Simulation summary

At the PBEsol level, Fe<sub>4</sub>Ni (No. 69) shows a lattice parameter a of 2.830 Å, a lattice parameter b of 3.909 Å, a lattice parameter c of 19.58 Å, a crystallographic density D<sub>x</sub> of 8.649 g cm⁻³, an average nearest-neighbour interatomic distance of 2.410 Å and a distance from iron to the closest atom in its first coordination shell of 2.407 Å. According to PBE, SSeZn<sub>2</sub> (No. 156) (+3% isotropic strain within the (0001) plane) has a lattice strain perpendicular to the (0001) planes of -1.660 %. According to SevenNet-l3i5 (machine-learned potential), Bi<sub>2</sub>FeO<sub>6</sub>Sc (No. 146) has a bulk modulus B<sub>0</sub> of 104 GPa. At the PBEsol level, θ-Al2O3 (C2/m) (at 5 GPa) shows an atomic volume of 9.3 Å³/atom. When Al2O3 (C2/m) at ambient pressure is measured, the volume is 9.37 Å³/atom (diffraction). According to PBE, Ge<sub>5</sub>N<sub>8</sub>Si (No. 6) has an atomic volume of 12.6 Å³/atom. According to PET-OMAD-S (machine-learned potential), zincblende gallium antimonide (No. 216) (constrained to the GaBi lattice) has a G<sub>Hill</sub> of 24.62 GPa, a polycrystalline Young's modulus (Hill) of 57.94 GPa, a c<sub>11</sub> of 53.61 GPa, a c<sub>12</sub> of 17.97 GPa, a c<sub>44</sub> of 30.58 GPa and a VRH Poisson's ratio of 0.176. Measurements on unstrained GaSb (F-43m) find a shear modulus of 34.2 GPa (isotropic average of measured elastic constants), a C11 of 87 GPa (single crystal) and a C44 of 43.3 GPa (single crystal, 298 K, adiabatic). Measurements on unstrained GaSb (ZnS type, F-43m) find a C12 of 40.4 GPa (single crystal, adiabatic). Measurements on unstrained GaSb (sphalerite, F-43m) find a Young's modulus of 76 GPa and a Poisson's ratio of 0.3. At the LDA level, Mg<sub>2</sub>O<sub>5</sub>Zn<sub>3</sub> (No. 8) (+0.5% axial strain in the [100] direction) shows an average electron effective mass of 0.25 mₑ. According to MACE-MPA-0 (machine-learned potential), CoS<sub>4</sub>V (No. 65) has a formation energy per atom of -0.44 eV atom⁻¹. At the LDA level, nickel monosilicide (No. 59) shows a lowest zone-center optical phonon frequency (negative if imaginary) of 180.7 cm^-1. At the PBE level, Cs2ZrCl6 (Fm-3m) shows a lowest zone-center optical phonon frequency (negative if imaginary) of 29.69 cm^-1, a ⟨ε<sub>∞</sub>⟩ of 2.747, a long-wavelength refractive index n<sub>∞</sub> averaged over polarisation directions of 1.657 and a n<sub>e</sub> − n<sub>o</sub> of 0.000. At the LDA level, gold dioxide (No. 69) (remark: doubtful: it relaxed to a cell whose proportions differ from the given one's by over 8%) shows a D(E) averaged from about 0.2 eV below to about 0.2 eV above E<sub>F</sub> of 0.939 states/eV per atom and an average Fermi velocity of 2.337 10⁵ m/s. At the PBE level, Al3O4 (Imma) shows a formation energy per atom of -2.53 eV atom⁻¹. According to r2SCAN, PbBr2 (P42/mnm) has a crystallographic density D<sub>x</sub> of 5.263 g cm⁻³, an average nearest-neighbour interatomic distance of 3.030 Å, a lattice parameter a of 7.116 Å, a lattice parameter c of 4.574 Å and a mean Pb-site bond distance (CN = 6) of 3.036 Å. When PbBr2 (orthorhombic, Pnma) is measured, the density is 6.69 g/cm³ (298 K). At the PBEsol level, Ge<sub>4</sub>Ni<sub>3</sub>Pd (No. 6) (under an applied pressure of 15 GPa) shows an atomic volume of 12.7 Å³/atom. At the PET-OMat-S (machine-learned potential) level, Ni<sub>3</sub>PtSi<sub>4</sub> (No. 6) shows a formation energy per atom of -0.52 eV atom⁻¹. According to r2SCAN, tetragonal barium titanate (No. 99) (remark: without LO-TO splitting) has a highest phonon wavenumber at q = 0 (without LO–TO splitting) of 553 cm^-1. As measured, it has a highest zone-centre phonon of 520 cm⁻¹ (tetragonal perovskite, powder, 300 K, Raman spectroscopy). According to PBEsol, NbP<sub>4</sub>Ta<sub>3</sub> (No. 6) (-2.4% axial strain in the [100] direction) has a D(E) averaged from about 0.2 eV below to about 0.2 eV above E<sub>F</sub> of 0.315 states/eV per atom, an E(ε) − E(0) of 5.724 meV per atom and a uniaxial normal stress (compression negative) of -5.140 GPa. At the LDA level, a sheet of CdI2 (+3% biaxial strain in its plane) shows a calculated direct gap E<sub>g</sub>,dir of 2.599 eV. At the PET-OMat-S+D3(BJ) (machine-learned potential) level, HfO<sub>8</sub>Ti<sub>2</sub>V (No. 8) shows an atomic volume of 12.6 Å³/atom. According to r2SCAN, WMo3N4 (P-6m2) has a formation energy per atom of -0.43 eV atom⁻¹. At the PBE level, hexagonal vanadium disilicide shows a D(E) averaged from about 0.2 eV below to about 0.2 eV above E<sub>F</sub> of 0.583 states/eV per atom. According to MACE-MPA-0 (machine-learned potential), CoNiRu (No. 156) has a c<sub>44</sub> of 113.4 GPa, a VRH Poisson's ratio of 0.269, an aggregate compressional wave velocity V<sub>P</sub> of 6.300 km/s, a transverse acoustic velocity v<sub>T</sub> in polycrystalline form of 3.541 km/s and a θ<sub>D</sub> from the mean sound velocity of 509.6 K. According to r2SCAN, praseodymium cuprate (No. 139) (remark: doubtful) has an atomic volume of 14.0 Å³/atom. Experiment gives it a volume of 13.69 Å³/atom (diffraction). At the PBE level, GeTi (No. 216) shows a calculated direct gap E<sub>g</sub>,dir of 0.179 eV.